Computed values

Formula & Space group & Case & Method & Remark & Result & experimental value \\
\hline
α-GeSe & Pnma & sheet, 4 layers & rev-vdW-DF2 & - & electron affinity 3.9 eV & GeSe (Pnma): electron affinity 4.27 eV (ionisation energy less the band gap) \\
tetragonal gamma-lithium aluminium oxide & - & neutral aluminum self-interstitial (Alᵢ), 32-atom cell & PBEsol & - & largest shift of a host atom 2.755 Å & - \\
cadmium aluminum selenide & No. 141 & cadmium-site zinc (ZnCd), 1 in 4 & PBE0@PBE & - & theoretical widest gap near the Fermi level 3.083 eV; theoretical gap between filled and empty levels 3.083 eV & undoped CdAl2Se4 (I-4): band gap 3.08 eV (13 K, optical energy gap) \\
ordered Sb₂Se₁.₅Te₁.₅ & No. 8 & 2D sheet, 2 layers & HSE06@PBE & doubtful & electron affinity 4.2 eV & - \\
In₂AlN₃ & No. 156 & neutral indium vacancy defect (VIn) (site 2 of 4), 36-atom cell & PBE & - & net spin moment of the cell 2.999 μB; largest spin moment on one atom 0.499 μB & - \\
Mg₆S₂Se₃Te & No. 156 & sulfur-site phosphorus (PS) (site 1 of 2), 1 in 6 & PBEsol & doubtful: the moment doesn't fit the electron count, so bands are partly filled on this k-mesh & net spin moment of the cell 0.556 μB; largest spin moment on one atom 0.142 μB & - \\
GeSiCSn & No. 160 & (11-20) surface, 7.5 Å film & PBE & - & surface energy 1.0 J/m² & - \\
HfTi3Si8 & C222 & Ge substituting for Si (next to 5 Si and 5 Ti), 1 in 24 & PBEsol & - & substitution energy 0.3 eV & - \\
InFeO₃ & No. 194 & - & LDA & - & density of states within about 0.4 eV of the Fermi level 0.542 states/eV per atom; spin polarisation near the Fermi level -74.70 %; largest spin moment on one atom 2.247 μB & - \\
PtCo₃Al₄ & No. 123 & - & PBE & - & formation energy -0.7 eV per atom & - \\
Cd₂Zn₄S₃Te₃ & No. 8 & - & r2SCAN & - & volume 26 Å³ per atom & - \\
WC-type tantalum(III) nitride & - & neutral nitrogen vacancy defect (VN), 36-atom cell, N-rich & PET-OMAD-S (machine-learned potential) & - & formation energy 4.2 eV & - \\